Compound; Space group; Case; measured; Theory; Remark; Result
K3Na3TcAs3O; P63mc; -; -; DFT-r2SCAN; -; "largest atomic moment 0.82 μB; magnetisation 0.08 T; lead of parallel spins over the best other order 1.7 meV per magnetic atom"
La3Pt2Si6 (lanthanum platinum silicide); No. 115; -; -; DFT-r2SCAN; -; "density 7.28 g/cm³; energy above competing phases 92 meV/atom; cohesive energy 5.55 eV/atom; states at Fermi level 0.39 per eV per atom"
ScPtGe (scandium platinum germanide); No. 62; -; -; DFT-r2SCAN; -; bulk modulus 148 GPa
Dy2PtAu3In2; R3m; -; -; DFT-PBE; 4f levels left out; theoretical band gap 0.00 eV
Hf2N2S; No. 164; -; -; DFT-HSE06; -; net moment 0.00 μB/atom
K2MgSbI; No. 59; -; -; optB86b-vdW; -; net moment 0.00 μB/atom
Al3BO6; No. 4; -; -; DFT-r2SCAN; -; "shear modulus 146 GPa; Young's modulus 362 GPa"
BaHg3Se4 (barium mercury selenide); No. 23; -; -; DFT-HSE06; -; theoretical least direct gap 1.97 eV
Ba2YBiO6 (barium yttrium bismuth oxide); No. 12; -; -; DFT-HSE06; -; theoretical least direct gap 3.74 eV
K2TcCl6 (potassium technetium chloride); No. 14; -; -; r2SCAN+rVV10; -; "largest atomic moment 2.06 μB; magnetisation 0.00 T; lead of parallel spins over the best other order -11 meV per magnetic atom"
Rb2PdI5 (rubidium palladium iodide); No. 12; -; -; r2SCAN+rVV10; -; "density 4.59 g/cm³; energy above competing phases 56 meV/atom; cohesive energy 2.59 eV/atom"
K2PtSbAs; No. 38; spin-paired calculation; -; DFT-r2SCAN; -; energy of formation -0.60 eV/atom
AgInS2 (silver indium sulfide); No. 84; -; AgInS2 (chalcopyrite, I-42d): band gap 1.9 eV (298 K, low-temperature form); DFT-PBE; -; theoretical band gap 2.53 eV
cubic Laves phase LaAl2; -; -; formation enthalpy -36 kcal/mol, or -0.52 eV/atom (298 K); DFT-r2SCAN; -; energy of formation -0.54 eV/atom
Cu2SnS3 (copper tin sulfide); No. 44; -; Cu2SnS3 (Cc): formation enthalpy -263.8 kJ/mol (powder, measured enthalpy of 2CuS + SnS reaction); r2SCAN+rVV10; -; energy of formation -0.43 eV/atom
LiPt2Se3; R-3m; -; -; DFT-r2SCAN; -; energy of formation -0.62 eV/atom